crystal, symmetry, system, functional, result, experiment
Li10Ni27Sn3O40, P1, "ion: Li, by: vacancy, directions: 3", a learned potential (on structures that it relaxed and DFT didn't), Li vacancy migration barrier for 3D diffusion (machine-learning potential) 2.10 eV, -
Mn7Cu2Bi6Sb2, P-3m1, -, r²SCAN+rVV10, magnetic moment 1.59 μ_B/atom, -
LaTiSbO6, "P312, No. 149", -, HSE, theoretical energy gap 4.69 eV, -
alpha-quartz BeF2, P3121, (11-21) surface, r²SCAN, surface formation energy 0.89 J/m2, -
K4Cr3F12, "P4/mmm, No. 123", -, r²SCAN+U, formation enthalpy -3.04 eV per atom, -
KGeH3 (germylpotassium), "P21/m, No. 11", -, r²SCAN, cell volume per atom 16.8 A^3/atom, -
K2ZnBr4 (dipotassium tetrabromozincate), "P21, No. 4", -, r²SCAN+rVV10, magnetic moment 0.00 μ_B/atom, -
MnNbBr6, "P-31m, No. 162", -, r²SCAN+U, cell volume per atom 32.1 A^3/atom, -
CsKNiAs2, "Pmma, No. 51", -, r²SCAN, formation enthalpy -0.52 eV per atom, -
BaMgI4, I-4, -, r²SCAN+rVV10, cell volume per atom 42.2 A^3/atom, -
KMn2PS, "I4mm, No. 107", -, r²SCAN, cell volume per atom 21.9 A^3/atom, -
Na5Fe3O8, C2/m, -, r²SCAN, cell volume per atom 10.6 A^3/atom, -
TeF4 (tellurium(IV) fluoride), "I41/amd, No. 141", -, r²SCAN+rVV10, cell volume per atom 13.1 A^3/atom, TeF4 (P212121): volume 16.07 Å³/atom (diffraction)
Sr2LaVO6, "Cmc21, No. 36", -, r²SCAN, bulk modulus B_0 75 GPa, -
RbRuO4, Pnma, -, r²SCAN, cell volume per atom 17.9 A^3/atom, -
ordered NbI2.5Br1.5, "P1, No. 1", -, HSE, theoretical energy gap 1.37 eV, -